With r2SCAN, we obtain for monoclinic InTaO4 (ε_biax = +1% in the (001) plane) (remark: without LO-TO splitting) a highest phonon wavenumber at q = 0 (without LO–TO splitting) of 808 cm-1. When unstrained InTaO4 (P2/c) is measured, the highest zone-centre phonon is 829 cm⁻¹ (powder, Raman scattering).
With r2SCAN, we obtain for Ba2CdTeO6 (R-3, No. 148) (remark: without LO-TO splitting) a highest phonon wavenumber at q = 0 (without LO–TO splitting) of 726 cm-1. When Ba2CdTeO6 (Fm-3m) is measured, the highest zone-centre phonon is 745 cm⁻¹ (powder, Raman).